Simulation summary

In the lab, unstrained BaSe3 (P-421m) shows a band gap of 1.6 eV (powder, optical absorption edge).
Q: What does LMBJ give for BaSe3 (space group P-421m) (+1.2% uniaxial strain along [100])?
A: The computed band gap is 1.6 eV.

Task: estimate the PBEsol result for Zn3AuCu2La3Mg3 (space group Imm2).
Answer: bulk modulus K 65 GPa

Q: What does PET-MAD-S 1.6 (machine-learned potential) give for Zn4CdS2Te3 (space group Cm)?
A: The S-wave velocity of the polycrystalline material is 2.158 km s⁻¹ and the Debye temperature from elastic wave velocities is 242.6 K.

Task: estimate the PBEsol result for Al3CdY3Ge2 (space group P-62m).
Answer: computed band gap 0.0 eV